Computed values

We ran TM on UIrGa5 intermetallic (#123) (+0.5% uniaxial strain parallel to [100]) and found that its average DOS within approximately ±0.2 eV of the Fermi level is 0.502 states/eV per atom. We ran HSE06 hybrid DFT on Ir7Al intermetallic (#139) (same cell size and shape as Ni7Al) and found that its average DOS within approximately ±0.2 eV of the Fermi level is 0.404 states/eV per atom. We ran DFT (PBEsol) on Lu2ZnGe2 (Immm) (on the lattice of Lu2ZnSi2) and found that its average DOS within approximately ±0.2 eV of the Fermi level is 0.589 states/eV per atom, its VRH shear modulus G is 64.91 GPa, its Young's modulus E in the Hill approximation is 163.4 GPa, its Poisson's ratio (Voigt–Reuss–Hill average) is 0.258, its longitudinal sound velocity vl (polycrystalline) is 4.426 km s⁻¹ and its vt (polycrystal) is 2.527 km s⁻¹. When NbPt (Pmma) is calculated with DFT-LDA, the average DOS within approximately ±0.2 eV of the Fermi level is 0.837 states/eV per atom and the ⟨vF⟩ is 4.197 10⁵ m/s. When Pd8TeS (#81) is calculated with r²SCAN+SOC, the average DOS within approximately ±0.2 eV of the Fermi level is 0.458 states/eV per atom. We ran HSE06 hybrid DFT on ZrWSe2Te2 (#164) and found that its average DOS within approximately ±0.2 eV of the Fermi level is 0.302 states/eV per atom. We ran HSE06 hybrid DFT on Pd4Ag2AlZn intermetallic (#123) and found that its average DOS within approximately ±0.2 eV of the Fermi level is 0.210 states/eV per atom, its VRH shear modulus G is 55.69 GPa, its Young's modulus E in the Hill approximation is 146.6 GPa, its elastic modulus C11 is 193.4 GPa, its elastic modulus C12 is 98.96 GPa and its elastic modulus C13 is 109.8 GPa. We ran HSE06 hybrid DFT on Pt2ZnGe2 (platinum zinc germanide) (#164) and found that its average DOS within approximately ±0.2 eV of the Fermi level is 0.247 states/eV per atom, its VRH shear modulus G is 36.67 GPa, its Young's modulus E in the Hill approximation is 100.9 GPa, its elastic modulus C11 is 158.7 GPa, its elastic modulus C12 is 99.91 GPa and its elastic modulus C13 is 129.8 GPa. When TaOF2 (#123) is calculated with DFT (PBEsol), the average DOS within approximately ±0.2 eV of the Fermi level is 0.415 states/eV per atom, the ⟨vF⟩ is 4.860 10⁵ m/s, the VRH shear modulus G is 49.77 GPa, the Young's modulus E in the Hill approximation is 134.7 GPa, the elastic modulus C11 is 337.6 GPa and the elastic modulus C12 is 20.44 GPa. When NiRhAl2 intermetallic (#225) is calculated with DFT-LDA, the average DOS within approximately ±0.2 eV of the Fermi level is 0.570 states/eV per atom and the ⟨vF⟩ is 5.139 10⁵ m/s. When Sc2Ti6N (scandium titanium nitride) (#225) (+1.5% uniaxial strain parallel to [001]) is calculated with MS-B86bl, the average DOS within approximately ±0.2 eV of the Fermi level is 1.254 states/eV per atom. We ran DFT (PBEsol) on Ir7Cd (Fm-3m) (on the lattice of Ir7Ga) (remark: doubtful) and found that its average DOS within approximately ±0.2 eV of the Fermi level is 0.755 states/eV per atom. When Yb2PdPtSb2 (ytterbium palladium platinum antimonide) (#115) is calculated with r2SCAN meta-GGA (remark: doubtful: the average over energy may be far from the value at the Fermi level itself, and can even change the other way), the average DOS within approximately ±0.2 eV of the Fermi level is 5.654 states/eV per atom. When W3Mo2N5 (Cm) (+0.5% biaxial strain in the (001) plane) is calculated with DFT (PBEsol), the average DOS within approximately ±0.2 eV of the Fermi level is 0.516 states/eV per atom, the E(ε) − E(0) is 0.942 meV per atom and the average in-plane normal stress (+ tensile, − compressive) is 3.324 GPa. When Ag2PdSn intermetallic (#11) (strained +1.5% in shear between [010] and [100]) is calculated with DFT (PBEsol), the average DOS within approximately ±0.2 eV of the Fermi level is 0.352 states/eV per atom, the E(ε) − E(0) is 0.152 meV per atom and the τ_shear is 0.185 GPa. We ran DFT (PBEsol) on LiZrPt2 intermetallic (#123) and found that its average DOS within approximately ±0.2 eV of the Fermi level is 0.347 states/eV per atom, its ⟨vF⟩ is 6.011 10⁵ m/s, its VRH shear modulus G is 53.74 GPa, its elastic modulus C11 is 203.3 GPa, its elastic modulus C12 is 149.7 GPa and its elastic modulus C13 is 100.6 GPa. We ran DFT (PBEsol) on NaInAs (C2/m) (-1% biaxial strain in the (001) plane) and found that its average DOS within approximately ±0.2 eV of the Fermi level is 0.090 states/eV per atom, its E(ε) − E(0) is 0.863 meV per atom and its average in-plane normal stress (+ tensile, − compressive) is -0.518 GPa. We ran r²SCAN+rVV10 on Ta4AuC2As (#187) (+0.8% biaxial strain parallel to (0001)) (remark: doubtful: the average over energy may be far from the value at the Fermi level itself, and can even change the other way) and found that its average DOS within approximately ±0.2 eV of the Fermi level is 0.300 states/eV per atom. When Co2LiSi (Fm-3m) (on the lattice of Co2FeSi) is calculated with r2SCAN meta-GGA, the average DOS within approximately ±0.2 eV of the Fermi level is 0.447 states/eV per atom, the ⟨vF⟩ is 4.873 10⁵ m/s, the VRH shear modulus G is 100.0 GPa, the Young's modulus E in the Hill approximation is 233.8 GPa, the elastic modulus C11 is 241.6 GPa and the elastic modulus C12 is 55.50 GPa. When L10 NiPt (#123) (strained +4.5% in shear between [001] and [100]) is calculated with r2SCAN meta-GGA, the average DOS within approximately ±0.2 eV of the Fermi level is 1.003 states/eV per atom, the ⟨vF⟩ is 4.078 10⁵ m/s, the spin polarisation in the vicinity of the Fermi level is -62.16 %, the largest atomic spin magnetic moment is 0.946 Bohr magnetons, the E(ε) − E(0) is 11.37 meV per atom and the τ_shear is 6.171 GPa. Measurements on unstrained Ni0.5Pt0.5 (alloy, Fm-3m) find an ordered moment of 0.28 μB (for Ni, magnetic diffuse neutron scattering). When OsMn2Al3 intermetallic (#123) is calculated with WC, the average DOS within approximately ±0.2 eV of the Fermi level is 0.820 states/eV per atom, the spin polarisation in the vicinity of the Fermi level is -66.57 % and the largest atomic spin magnetic moment is 2.051 Bohr magnetons. We ran HSE12 on Y2PdMn3Al4 intermetallic (#115) and found that its average DOS within approximately ±0.2 eV of the Fermi level is 0.333 states/eV per atom, its spin polarisation in the vicinity of the Fermi level is 28.56 % and its largest atomic spin magnetic moment is 4.371 Bohr magnetons. When Fe4CoSi2 (R-3m) (on the lattice of Fe4CoGe2) is calculated with r2SCAN meta-GGA, the average DOS within approximately ±0.2 eV of the Fermi level is 0.611 states/eV per atom, the spin polarisation in the vicinity of the Fermi level is -20.57 % and the largest atomic spin magnetic moment is 2.615 Bohr magnetons. When Ca3Ni2O5 (calcium nickel oxide) (#65) is calculated with BEEF-vdW, the average DOS within approximately ±0.2 eV of the Fermi level is 0.455 states/eV per atom, the spin polarisation in the vicinity of the Fermi level is -32.56 % and the largest atomic spin magnetic moment is 0.145 Bohr magnetons.